{"formula": "monoclinic Rb3CuO2", "sg": "No. 14", "xc": "r2SCAN", "lattice parameter a [Å]": 6.735, "lattice constant b [Å]": 9.679, "unit cell dimension c [Å]": 9.407, "experimental value": "a = 9.319, b = 9.658, c = 6.759 Å (X-ray diffraction, on the paper's own axes)"}
{"formula": "monoclinic GeSi2O6", "sg": "No. 5", "case": "indium dopant on a silicon site, 1 out of 8", "xc": "PBE", "substitutional energy [eV]": 6.98}